DFT results

With revPBE+D3(BJ), we obtain for GaAlN2 in P3m1 (+3% biaxial strain in the (0001) plane, other dimensions held) a calculated minimum direct energy gap of 2.442 eV. With GGA-PBE, we obtain for rock-salt ZrC in Fm-3m a density of states N(E) averaged over approximately EF ± 0.2 eV of 0.153 states/eV per atom and an average Fermi velocity of 5.576 10⁵ m/s. Experiment gives SiO2 (P3121) a volume of 12.56 Å³/atom (diffraction). Calculations on SiO2 in P6322 with GGA-PBE yield an atomic volume of 16 Å³ per atom. With GGA-PBE, we obtain for LiAg3Cl2Br2 in P4mm (+1% uniaxial strain parallel to [100]) an atomic volume of 23 Å³ per atom. With GGA-PBE, we obtain for LaCoO2Se in Pmm2 a density of states N(E) averaged over approximately EF ± 0.2 eV of 0.586 states/eV per atom. Calculations on CuTe in Fm-3m with rSCAN yield a calculated VBM–CBM gap of 0.0 eV. With PET-OMat-S (machine-learned potential), we obtain for CuGaSSe in Cc ((001) in-plane biaxial strain of +1.5%, no out-of-plane cell relaxation) a strain energy per atom of 4.142 meV atom⁻¹ and a half-trace of the in-plane stress tensor (compression negative) of 2.053 GPa. Calculations on zirconium aluminum carbide (ZrAl5C6) in C2/m (+4.5% [010]/[001] shear strain) with r²SCAN yield a mean NN distance of 2.121 Å, a shortest center-to-vertex distance in the C coordination polyhedron of 2.083 Å and a distance from C to its farthest first-shell neighbor of 2.249 Å.